DFT results

formula, space group, system, theory, remark, result, experiment
HgAsSb, "P3m1, trigonal", -, vdW-DF3-opt1, -, incompressibility 31 GPa, -
SnCd2S2Se, I4mm, +0.75% biaxial strain in the (110) plane, r2SCAN, -, DOS within ~0.2 eV of E_F 0.119 states/eV per atom; strain energy per atom 0.848 meV per atom; mean in-plane stress σ_∥ (positive = tensile) 0.948 GPa, -
Ag3P11, "Cm, monoclinic", at 3 GPa, HSEsol, -, calculated VBM–CBM gap 1.36 eV, -
WCr10, C2/m, -, PET-OMat-S (machine-learned potential), -, cell volume per atom 12.1 Å3/atom, -
CuPdCa2P2, "P-6m2, hexagonal", "+2% biaxial strain in the (0001) plane, other dimensions held", LDA, -, DOS within ~0.2 eV of E_F 0.312 states/eV per atom; strain energy per atom 13.16 meV per atom; mean in-plane stress σ_∥ (positive = tensile) 5.449 GPa, -
Pd6CoAl2, Fmmm, -, r2SCAN, not the ground state, crystal density 9.757 g cm⁻³; mean nearest-neighbour (NN) spacing 2.556 Å; lattice parameter a 4.050 Å; length of lattice vector b 10.38 Å; c-axis length 12.17 Å; mean distance d_avg of the 12 nearest atoms from the Co site 2.666 Å, -
Cd3AuCa, "I4mm, tetragonal", -, PBEsol, -, cell volume per atom 23.2 Å3/atom, -
Ir4ErMg, "F-43m, cubic", -, MACE-MPA-0 (machine-learned potential), without LO-TO splitting, highest Γ-point phonon frequency 232 cm⁻¹, -
Al4GaN2As3, "R3m, rhombohedral", -, PET-OMat-S (machine-learned potential), -, incompressibility 83 GPa, -
InLaS2, "R-3m, rhombohedral", -, PET-MAD-S 1.6 (machine-learned potential), -, lowest Γ-point phonon frequency excluding acoustic modes (imaginary reported as negative) 33.32 cm⁻¹, -
CuIrO4, "I4_1md, tetragonal", -, HSE06, -, calculated VBM–CBM gap 0.00 eV, -
CoCa2PO6, "Fm-3m, cubic", -, MS-B86bl, -, DOS within ~0.2 eV of E_F 0.391 states/eV per atom; spin polarization around the Fermi energy -99.99 %; maximum local spin moment 2.918 μ_B, -
NbOBr2I, C2, -, r2SCAN+D3(BJ), -, harmonic average of the effective mass of holes over crystal directions 2.318 m_e, -
Al5InP2As4, "P3m1, trigonal", -0.5% biaxial strain in the (0001) plane, HSE06, -, lowest photon energy hν with α ≥ 10 μm⁻¹ 3.409 eV; optical reflectivity at a wavelength of 589 nm 25.32 %; n(589 nm) 3.026; Im(ñ) at 589 nm 0.004; n(193 nm) 1.967; Im(ñ) at 193 nm 2.803, -
Hg8SeTe7, "Pmm2, orthorhombic", -, LDA, doubtful: it includes the strain energy of another functional's geometry, enthalpy of formation -0.13 eV per atom, -
In2Al3As3P2, Imm2, -, PBEsol, -, enthalpy of formation -0.35 eV per atom, -
CoTi2, "I4/mmm, tetragonal", +2.4% uniaxial strain along [110], PBEsol, -, calculated VBM–CBM gap 0.00 eV, "unstrained CoTi2 (Fd-3m): band gap = 0 eV (a metal, no gap)"
Al5InAs3P3, "P3m1, trigonal", -, PBEsol, -, average electron effective mass 0.33 m_e, -
Ti2MgHfP2, "I4mm, tetragonal", -, r2SCAN, -, elastic tensor component C44 75.41 GPa; isotropic Poisson ratio (VRH) 0.300; isotropic aggregate V_P 5.826 km s⁻¹; S-wave velocity of the polycrystalline material 3.116 km s⁻¹; Θ_D (elastic) 408.9 K, -
MnLaSi2, "Cmcm, orthorhombic", -, HSE06, -, magnetization M 0.98 μ_B/atom, "net moment = 0.45 μB/atom (extrapolated to infinite field, at 4.2 K, by magnetic measurements, on a polycrystal)"
SbIn3O6, P21/m, -, TASK, -, calculated VBM–CBM gap 1.86 eV, -
Sr3Zn2Sn2, Immm, +1.5% biaxial strain in the (001) plane, r2SCAN, -, maximum first-shell bond length around zinc 2.708 Å; strain along the (001) plane normal -0.919 %, -
In3AuPt2Y3, "P-62m, hexagonal", -, HSE06, -, DOS within ~0.2 eV of E_F 0.373 states/eV per atom, -
La5BaSe8, "I-4, tetragonal", -, SevenNet-0 (machine-learned potential), without LO-TO splitting, highest Γ-point phonon frequency 154 cm⁻¹, -